Simulation summary

Q: What does revPBE give for tetragonal ScNbO4 (scandium niobate) (#115)?
A: The hole eff. mass (directional harmonic avg.) is 1.256 m_e.

Measurements on B6As (R-3m) find a smallest direct gap of 3.46 eV (film, room-temperature spectroscopic ellipsometry).
Task: estimate the GLLB-SC result for boron subarsenide (B6As).
Answer: calculated direct gap E_g,dir 3.659 eV